Calculated properties

Calculations on Fe13Si2 [P-1, No. 2] with derived from a Pourbaix diagram (r2SCAN, with tabulated energies of ions and oxides) yield a maximum aqueous decomposition free energy per iron atom between −0.2 and 0.2 V at pH 0 of 2.31 eV.